formula, space group, system, experiment, functional, result
WP, P-6m2, -, "WP (Pnma): Debye temperature = 472 K (single crystal, calorimetric, low-temperature specific heat)", MACE-MPA-0 (machine-learned potential), elastic stiffness constant C44 160.1 GPa; Poisson's ratio (Voigt–Reuss–Hill average) 0.315; polycrystalline longitudinal sound velocity 6.272 km s⁻¹; transverse sound velocity vt of the polycrystalline aggregate 3.258 km s⁻¹; θD from the mean sound velocity 446.4 K
Cr2Si, P-3m1, -, -, PET-OMat-S (machine-learned potential), elastic stiffness constant C44 52.90 GPa
Ga2AlSb3, I-4m2, -, -, PET-OMat-S (machine-learned potential), elastic stiffness constant C44 37.73 GPa; Poisson's ratio (Voigt–Reuss–Hill average) 0.239; empirically estimated Vickers hardness 4.504 GPa; polycrystalline longitudinal sound velocity 4.218 km s⁻¹; transverse sound velocity vt of the polycrystalline aggregate 2.470 km s⁻¹; θD from the mean sound velocity 262.1 K
TiSi3C4, P3m1, -, -, MACE-MPA-0 (machine-learned potential), elastic stiffness constant C44 91.12 GPa
Cu3Au-type Ni3Pt, -, -, -, DFT-PBEsol, elastic stiffness constant C44 142.7 GPa; maximum local spin moment 0.752 Bohr magnetons
PbSi4Ge5, R3m, -, -, MACE-MPA-0 (machine-learned potential), elastic stiffness constant C44 25.52 GPa
1T-HfSe2, P-3m1, -, -, MACE-MPA-0+D3(BJ) (machine-learned potential), elastic stiffness constant C44 13.26 GPa; Poisson's ratio (Voigt–Reuss–Hill average) 0.172
ScGa2AlO6, R3, "R3-ordered, unlike-pair fraction 54%", -, SevenNet-l3i5 (machine-learned potential), "elastic stiffness constant C44 77.13 GPa; highest Γ-point phonon frequency of the simulation cell 680.0 cm-1; E_rel (reference: R3 ordering, 46% unlike pairs) -3.233 meV/atom"
Pd, -, -, "C44 = 71.73 GPa (cubic, single crystal, 300 K), Poisson's ratio = 0.39 (296 K, annealed), longitudinal speed of sound = 4.599 km/s (298 K, quasi-isotropic), transverse speed of sound = 1900 m/s (fcc), Debye temperature = 275 K (fcc, calorimetric, approximate)", DFT-PBEsol, elastic stiffness constant C44 78.24 GPa; Poisson's ratio (Voigt–Reuss–Hill average) 0.381; polycrystalline longitudinal sound velocity 4.800 km s⁻¹; transverse sound velocity vt of the polycrystalline aggregate 2.103 km s⁻¹; θD from the mean sound velocity 289.3 K
MnCoSn2, P6/mmm, -, -, MACE-MPA-0 (machine-learned potential), elastic stiffness constant C44 61.70 GPa
Ga2BAsSb2, P3m1, -, -, PET-MAD-S 1.6 (machine-learned potential), elastic stiffness constant C44 37.59 GPa
Fe3Co2, I4/mmm, -, -, EAM (force field), elastic stiffness constant C44 127.0 GPa
YLuO3, R32, -, -, SevenNet-0 (machine-learned potential), elastic stiffness constant C44 68.66 GPa; Poisson's ratio (Voigt–Reuss–Hill average) 0.311; polycrystalline longitudinal sound velocity 5.668 km s⁻¹; transverse sound velocity vt of the polycrystalline aggregate 2.967 km s⁻¹; θD from the mean sound velocity 407.1 K
ZnGeN2, R3m, -, -, DFT (LDA), elastic stiffness constant C44 75.22 GPa; Poisson's ratio (Voigt–Reuss–Hill average) 0.294; polycrystalline longitudinal sound velocity 6.875 km s⁻¹; transverse sound velocity vt of the polycrystalline aggregate 3.713 km s⁻¹; θD from the mean sound velocity 551.1 K
ScTaGe2Te2, P4mm, -, -, PET-OMat-S (machine-learned potential), elastic stiffness constant C44 63.30 GPa
ordered Hg0.5Zn0.5Te, R3m, -, -, Stillinger-Weber (force field), elastic stiffness constant C44 13.70 GPa; Poisson's ratio (Voigt–Reuss–Hill average) 0.341; polycrystalline longitudinal sound velocity 3.179 km s⁻¹; transverse sound velocity vt of the polycrystalline aggregate 1.561 km s⁻¹; θD from the mean sound velocity 166.4 K